Calculations on GaAl$_2$ (space group C2/c) (at 8 GPa) with PBE yield a density of states within about 0.2 eV of the Fermi level of 0.359 states/eV per atom.
Calculations on SiC (silicon carbide) (space group Cm) with PET-OMat-S (machine-learned potential) yield a volume of 10.7 Å³ per atom. Measurements on SiC (24-layer polytype, R3m) find a volume of 10.37 Å³/atom (diffraction).
Calculations on Rb2Pt3S4 (space group Fmmm) with CHGNet 0.3.0 (machine-learned potential) yield a volume of 26.7 Å³ per atom. As measured, it has a volume of 25.59 Å³/atom (diffraction).
Calculations on rutile-type zirconium oxide (space group P4$_2$/mnm) with HSE06@PBE yield a calculated smallest direct gap of 5.529 eV. In the lab, ZrO2 (monoclinic, P21/c) shows a smallest direct gap of 5.3 eV (electron energy loss spectroscopy).